At the DFT-PBE level, Sc2FeAlO6 in Fm-3m shows a formation energy from the elements of -2.34 eV/atom.

According to DFT-PBE, MnS in P6_3/mmc, No. 194 (remark: doubtful) has a mean density of states in a window of roughly ±0.2 eV centred on EF of 0.084 states/eV per atom.

According to DFT-PBEsol, NbW2C3 in P3m1, No. 156 (P3m1 order with 17% unlike pairs) has a formation energy from the elements of 0.38 eV/atom.

According to DFT (LDA), Zr2AgCuSi4 in P-4m2 (-1% uniaxial strain along [110]) has a mean density of states in a window of roughly ±0.2 eV centred on EF of 0.385 states/eV per atom, a strain energy per atom of 1.206 meV per atom and a stress along the uniaxial loading direction (positive for tension) of -2.669 GPa.

According to HSE06@PBE, monoclinic Na2CO3 (+3% biaxial strain in the (001) plane) has a calculated bandgap of 5.90 eV.

According to DFT-PBE, TiNbCN in P4/mmm, No. 123 has a volume of 10.5 Å^3/atom.

Experimentally, FeB (Pnma) has an ordered moment of 1.1 μB (for Fe, 4 K, magnetisation). According to DFT (r2SCAN), β-FeB in Pnma, No. 62 has a mean density of states in a window of roughly ±0.2 eV centred on EF of 0.568 states/eV per atom, a near-EF spin polarization of -40.85 % and a maximum local spin moment of 2.002 μ_B.

At the RPBE level, GaSb in I-4m2, No. 119 (-1.5% uniaxial strain along [110]) shows a mean density of states in a window of roughly ±0.2 eV centred on EF of 0.426 states/eV per atom, a mean carrier speed at the Fermi energy of 11.25 10⁵ m/s and a stress along the uniaxial loading direction (positive for tension) of -1.350 GPa.

At the PET-MAD-S 1.6 (machine-learned potential) level, PdAu in R-3m, No. 166 shows a volume of 16.3 Å^3/atom.

At the DFT-PBEsol level, TiMoSi4 in Amm2, No. 38 (-0.8% uniaxial strain along [100]) shows a distance from Si to its farthest first-shell neighbor of 2.793 Å and an average lateral strain of 0.406 %.

According to DFT-PBEsol, NaAg2 in Fd-3m, No. 227 (at 2.5 GPa) has a mean density of states in a window of roughly ±0.2 eV centred on EF of 0.265 states/eV per atom.

At the DFT (LDA) level, NaCl-type SnAs shows a mean density of states in a window of roughly ±0.2 eV centred on EF of 0.300 states/eV per atom, a mean carrier speed at the Fermi energy of 15.51 10⁵ m/s, a shear modulus (VRH average) of 42.36 GPa, an isotropic Young's modulus in the Voigt–Reuss–Hill (VRH) scheme of 107.2 GPa, a single-crystal elastic constant C11 of 172.4 GPa and a single-crystal elastic constant C12 of 27.92 GPa.

Experimentally, CdS (P63mc) has a bulk modulus of 61.5 GPa. At the DFT-PBE level, zinc blende CdS shows a bulk modulus of 54 GPa.

At the PBE+D3(BJ) level, W3HfS8 in P-6m2, No. 187 shows a crystal density of 7.470 g/cm3, an average nearest-neighbor distance of 2.441 Å, an a of 3.236 Å, a cell parameter along the c axis of 24.18 Å and a mean distance between the hafnium site and the 6 closest atoms of 2.491 Å.

According to PET-OMat-S (machine-learned potential), Ta3WVC5 in R3m, No. 160 has a bulk modulus of 319 GPa.

According to PBE+U, K2NiP2O7 in P2_12_12, No. 18 has a volume of 15.3 Å^3/atom.